{"formula": "MnFe2Ge3 (manganese iron germanide)", "sg": "Cmmm, No. 65", "case": "(041) slab", "xc": "r2SCAN meta-GGA", "work function Φ [eV]": 4.5}
{"formula": "Cu16Hg7BeGe8S32", "sg": "Cm, No. 8", "xc": "r2SCANh", "magnetization M [Bohr magnetons per atom]": 0.0}
{"formula": "bismuthinite (Bi2S3)", "sg": "Pnma", "case": "neutral S vacancy, S-rich", "xc": "r2SCAN+rVV10", "defect formation energy [eV]": 1.9}
{"formula": "MgGa2GeN4", "sg": "I-42m, No. 121", "case": "point defect Cd_i", "xc": "a hydrogen-like model (on r2SCAN's band mass)", "remark": "a hydrogen-like estimate", "E_C − E_D [eV]": 0.03, "ionisation energy of the defect's deepest level with respect to the closer band edge [eV]": 0.14}
{"formula": "CdSb2Se4", "sg": "C2/m, No. 12", "case": "gap: HSE06, wavelength: 589, thickness: 500", "xc": "r2SCAN with independent particles and HSE06's gap, where absorption reaches 1 per μm", "remark": "by direct transitions alone, 0.27 eV above the indirect gap", "photon energy at which the absorption coefficient reaches 1 μm⁻¹ [eV]": 1.69}
{"formula": "orthorhombic-I ZrO2", "sg": "Pbca", "xc": "r2SCAN meta-GGA", "magnetization M [Bohr magnetons per atom]": 0.0}
{"formula": "Al3SiCN3", "sg": "P3m1, No. 156", "xc": "r2SCAN meta-GGA", "magnetization M [Bohr magnetons per atom]": 0.0}
{"formula": "CsY3Cu2Te6", "sg": "C2/m", "xc": "HSE06 hybrid DFT", "magnetization M [Bohr magnetons per atom]": 0.0}
{"formula": "LaEuMg4", "sg": "F-43m", "xc": "r2SCAN+rVV10", "theoretical density [g/cc]": 3.78, "energy above the convex hull of competing phases [meV/atom]": 4, "E_coh [eV atom⁻¹]": 2.45, "N(E_F) [per eV per atom]": 0.80}
{"formula": "Li2Mn4N3 (lithium manganese nitride)", "sg": "P21/c, No. 14", "xc": "r2SCAN meta-GGA", "magnetization M [Bohr magnetons per atom]": 0.0}
{"formula": "Hf11N12 (hafnium nitride)", "sg": "P-1, No. 2", "case": "dilute-limit Si incorporation", "xc": "r2SCAN meta-GGA", "N-site substitutional solution enthalpy of Si [eV]": 3.41, "enthalpy of solution of Si substituting for N at the solubility limit [eV]": 4.04, "relaxation volume of Si on the N site [Å³]": 9.6}
{"formula": "Pb24MgSn8Te32 (lead magnesium tin telluride)", "sg": "Cm, No. 8", "case": "without spin polarization", "xc": "r2SCAN+rVV10", "mean atomic volume [Å^3/atom]": 34}
{"formula": "Fe3Co4Ge2 (iron cobalt germanide)", "sg": "P-3m1, No. 164", "case": "(10-10) slab", "xc": "RPBE", "E_surf [J m-2]": 1.7}
{"formula": "CaGe2B2O8", "sg": "P-1, No. 2", "xc": "r2SCAN+rVV10", "magnetization M [Bohr magnetons per atom]": 0.0}
{"formula": "Lu12BiSb3O28", "sg": "C2/m, No. 12", "xc": "r2SCANh", "magnetization M [Bohr magnetons per atom]": 0.0}
{"formula": "K2Au3", "sg": "Immm", "case": "(001) surface", "xc": "the study of adsorption in HSE06 (starting from r2SCAN's structures)", "H adsorption energy (HSE06) [eV]": 0.09}
{"formula": "CrPt2 intermetallic", "sg": "I4/mmm, No. 139", "xc": "OFR2", "mean atomic volume [Å^3/atom]": 14}
{"formula": "Y4Mg3Pt2 intermetallic", "sg": "P2/m, No. 10", "xc": "r2SCAN meta-GGA", "magnetization M [Bohr magnetons per atom]": 0.0}
{"formula": "Ti2WRh9 intermetallic", "sg": "R3m, No. 160", "xc": "r2SCAN meta-GGA", "theoretical density [g/cc]": 11.93, "energy above the convex hull of competing phases [meV/atom]": 7, "E_coh [eV atom⁻¹]": 6.07, "N(E_F) [per eV per atom]": 0.63}
{"formula": "half-Heusler ScNiSb", "sg": "F-43m", "xc": "HSE06 hybrid DFT", "calculated bandgap energy [eV]": 0.4, "measured": "band gap = 0.38 eV (Arrhenius fit of resistivity)"}
{"formula": "K2TeBr2Cl4", "sg": "P21/c, No. 14", "case": "(101) slab", "xc": "r2SCAN+rVV10", "E_surf [J m-2]": 0.1}
{"formula": "pyrite-type SnO2", "xc": "r2SCANh", "calculated bandgap energy [eV]": 2.6, "measured": "SnO2 (P42/mnm): band gap = 3.62 eV (300 K)"}
{"formula": "MgZn4Se5 (magnesium zinc selenide)", "sg": "P3m1, No. 156", "xc": "HSE06 hybrid DFT", "calculated lowest direct bandgap [eV]": 2.51}
{"formula": "CdZn2Te3", "sg": "Cc", "xc": "HSE06+D3", "mean atomic volume [Å^3/atom]": 29}
{"formula": "Rh4SiAs3", "sg": "Pm, No. 6", "xc": "r2SCAN meta-GGA", "mean atomic volume [Å^3/atom]": 15}
{"formula": "Lu4Zr3O12 (lutetium zirconium oxide)", "sg": "P-1, No. 2", "xc": "r2SCAN meta-GGA", "shear modulus of elasticity [GPa]": 82, "modulus of elasticity [GPa]": 212}
{"formula": "Hf3Zn3N", "sg": "Fd-3m", "case": "neutral N vacancy", "xc": "r2SCAN meta-GGA", "total magnetic moment change ΔM upon vacancy formation [μB]": 0.00}
{"formula": "Nb2AlC MAX phase", "xc": "GGA-PBEsol", "mean atomic volume [Å^3/atom]": 14}
{"formula": "Li8BiSb2 (lithium bismuth antimonide)", "sg": "Immm, No. 71", "xc": "r2SCAN+rVV10", "shear modulus of elasticity [GPa]": 20, "modulus of elasticity [GPa]": 49}
{"formula": "SnBr4", "sg": "P21/c", "xc": "r2SCAN+rVV10", "mean atomic volume [Å^3/atom]": 35, "measured": "volume = 38.96 Å³/atom (diffraction)"}
{"formula": "Hg8Cd7PtO16 (mercury cadmium platinum oxide)", "sg": "C2/m, No. 12", "case": "(20-1) slab", "xc": "r2SCAN meta-GGA", "remark": "may be polar", "E_surf [J m-2]": 0.6}
{"formula": "RuIrSb4C6O6F26", "sg": "P1, No. 1", "xc": "r2SCAN+rVV10", "mean atomic volume [Å^3/atom]": 15}